We ran DFT (r2SCAN) on orthorhombic CaPtAl (Pbcm, orthorhombic) and found that its mean atomic volume is 20.8 Å³ per atom. Experiment gives CaPtAl (Pnma) a volume of 19.82 Å³/atom (293 K, diffraction).

We ran DFT (PBEsol) on PbSnSSe (Cm) and found that its mean atomic volume is 25.6 Å³ per atom.

We ran MACE-MPA-0 (machine-learned potential) on tetragonal Ti3NbCo2 (P4/mmm, tetragonal) and found that its mean atomic volume is 14.7 Å³ per atom.

We ran PET-OMat-S (machine-learned potential) on cubic W3Pd (Pm-3n, cubic) and found that its mean atomic volume is 15.9 Å³ per atom.

We ran hybrid DFT (HSE06) on orthorhombic Sc4BiTe3 (Cmmm, orthorhombic) and found that its mean atomic volume is 25.5 Å³ per atom.

When SrPd3CuAg (P63/mmc) is calculated with BEEF-vdW, the mean atomic volume is 19.8 Å³ per atom.

When orthorhombic TaMoCo5Al (Amm2, orthorhombic) is calculated with hybrid DFT (HSE06), the mean atomic volume is 11.8 Å³ per atom.

We ran DFT (LDA) on monoclinic RbNaPb2As2 (Cm, monoclinic) and found that its mean atomic volume is 29.3 Å³ per atom.

When triclinic Fe2Co4Ni3Pd (P1, triclinic) is calculated with DFT (PBEsol), the mean atomic volume is 11.0 Å³ per atom.

When tetragonal Ru4NiPt3Al8 (I4/mmm, tetragonal) is calculated with SevenNet-l3i5 (machine-learned potential), the mean atomic volume is 13.7 Å³ per atom.

We ran DFT (r2SCAN) on BaMg2As2 (I4/mmm) and found that its mean atomic volume is 25.9 Å³ per atom.

We ran PET-OMat-S (machine-learned potential) on Y6In2N (Fm-3m) and found that its mean atomic volume is 25.6 Å³ per atom.

We ran DFT (PBEsol) on orthorhombic ZrTa7Co2Ni2 (Cmm2, orthorhombic) and found that its mean atomic volume is 15.4 Å³ per atom.

When SiO2 (Fd-3m) is calculated with MACE-MPA-0 (machine-learned potential), the mean atomic volume is 17.3 Å³ per atom. Experimentally, it has a volume of 15.04 Å³/atom (diffraction).

When orthorhombic La4RuCuAu2 (Pmm2, orthorhombic) is calculated with DFT (PBEsol), the mean atomic volume is 25.0 Å³ per atom.

When orthorhombic Ca2Y4Au4ZnAgIn6 (Imm2, orthorhombic) is calculated with DFT (r2SCAN), the mean atomic volume is 22.9 Å³ per atom.

When tetragonal PdGaAl (I4mm, tetragonal) is calculated with DFT (r2SCAN), the mean atomic volume is 15.0 Å³ per atom.

When LaRuZn (P-62m) is calculated with DFT (r2SCAN), the mean atomic volume is 20.0 Å³ per atom.

We ran hybrid DFT (HSE06) on rhombohedral Mg2Cd3STe4 (R3m, rhombohedral) and found that its mean atomic volume is 32.4 Å³ per atom.

When monoclinic Sb6S4Te5 (C2/m, monoclinic) is calculated with rVV10, the mean atomic volume is 30.2 Å³ per atom.

We ran DFT (PBEsol) on Sc4Ni2ZnGa (R-3m) and found that its mean atomic volume is 16.7 Å³ per atom.

We ran SevenNet-0+D3(BJ) (machine-learned potential) on PbHg3Se4 (Pmn21) and found that its mean atomic volume is 31.7 Å³ per atom.

We ran DFT (r2SCAN) on rhombohedral NbW3Pt2Al6 (R3m, rhombohedral) and found that its mean atomic volume is 14.9 Å³ per atom.

We ran AM05 on tetragonal MgTl2SiTe4 (I-42m, tetragonal) and found that its mean atomic volume is 31.4 Å³ per atom.